Computed values

When Ba₂SnPbO₆ (Fm3̄m, no. 225) is calculated with PBE, the volume is 16 Å³/atom.
When rock-salt VC (Fm3̄m, no. 225) is calculated with PBE, the volume is 9 Å³/atom. Experimentally, it has a volume of 9.14 Å³/atom (diffraction).
We ran RPBE on In₂O (Pn3̄m, no. 224) and found that its volume is 23 Å³/atom.
When TiZrGe (Cmcm) (-2.4% biaxial strain in the (001) plane) is calculated with PET-MAD-S 1.6 (machine-learned potential), the volume is 18 Å³/atom.
We ran PBE on InGaAs₂ (P3m1, no. 156) and found that its volume is 27 Å³/atom.
We ran PET-OMat-S (machine-learned potential) on YB12 (Fm-3m) and found that its volume is 8 Å³/atom. Measurements on it find a volume of 8.11 Å³/atom (diffraction).
When Lu₂CuGa₈ (P4/mmm, no. 123) is calculated with PET-OMat-S (machine-learned potential), the volume is 18 Å³/atom.
When CoO (P42/mmc) is calculated with SevenNet-0 (machine-learned potential), the volume is 12 Å³/atom. In experiments on CoO (Fm-3m), the volume is 9.68 Å³/atom (diffraction).